{"formula": "Pd6Ge2Si", "sg": "P-62m, hexagonal", "xc": "r2SCAN meta-GGA", "shear modulus [GPa]": 52.3, "Young's modulus [GPa]": 143, "Poisson ratio": 0.37, "density [g/cm³]": 10.2, "hydrostatic bulk modulus [GPa]": 174, "universal anisotropy index": 1.2}
{"formula": "RhLa2CaO6", "sg": "P2_1/c, monoclinic", "xc": "r2SCAN meta-GGA", "shear modulus [GPa]": 59.2, "Young's modulus [GPa]": 157, "Poisson ratio": 0.33, "density [g/cm³]": 6.29, "hydrostatic bulk modulus [GPa]": 149, "universal anisotropy index": 0.50}
{"formula": "alumina (Al2O3)", "sg": "P2_1/m, monoclinic", "xc": "r2SCAN meta-GGA", "shear modulus [GPa]": 63.1, "Young's modulus [GPa]": 162, "Poisson ratio": 0.28, "density [g/cm³]": 3.31, "hydrostatic bulk modulus [GPa]": 94.2, "universal anisotropy index": 3.3, "expt.": "Al2O3 (corundum, R-3c): Young's modulus 400 GPa (ceramic, sintered); Al2O3 (phase not stated): Poisson's ratio 0.22 (ceramic, 99.5% pure), bulk modulus 239 GPa; Al2O3 (trigonal, R-3c): density 3.9 g/cm³; Al2O3 (α (corundum), R-3c): shear modulus 152 GPa (ceramic, 99.5% alumina, 3.87 g/cm3)"}
{"formula": "Rh3La2As", "sg": "R-3m, rhombohedral", "xc": "r2SCAN meta-GGA", "shear modulus [GPa]": 20.8, "Young's modulus [GPa]": 59.2, "Poisson ratio": 0.43, "density [g/cm³]": 9.70, "hydrostatic bulk modulus [GPa]": 131, "universal anisotropy index": 45}
{"formula": "olivine-type lithium cobalt phosphate", "xc": "r²SCAN+U", "shear modulus [GPa]": 55.1, "Young's modulus [GPa]": 140, "Poisson ratio": 0.27, "density [g/cm³]": 3.77, "hydrostatic bulk modulus [GPa]": 103, "universal anisotropy index": 0.15, "expt.": "Young's modulus 106 GPa (polycrystal, 98% dense, nanoindentation)"}
{"formula": "C14H14N8NiO2", "sg": "P2_1/c, monoclinic", "xc": "r²SCAN+rVV10", "shear modulus [GPa]": 8.6, "Young's modulus [GPa]": 21.9, "Poisson ratio": 0.28, "density [g/cm³]": 1.74, "hydrostatic bulk modulus [GPa]": 14.2, "universal anisotropy index": 3.1}
{"formula": "Cu2Ag2TeO6", "sg": "C2/m, monoclinic", "xc": "r2SCAN meta-GGA", "shear modulus [GPa]": 25.0, "Young's modulus [GPa]": 65.4, "Poisson ratio": 0.31, "density [g/cm³]": 6.23, "hydrostatic bulk modulus [GPa]": 39.1, "universal anisotropy index": 16}
{"formula": "Al2ZnTe2Se2", "sg": "P1, triclinic", "xc": "r²SCAN+rVV10", "shear modulus [GPa]": 24.6, "Young's modulus [GPa]": 61.7, "Poisson ratio": 0.25, "density [g/cm³]": 4.67, "hydrostatic bulk modulus [GPa]": 41.1, "universal anisotropy index": 1.1}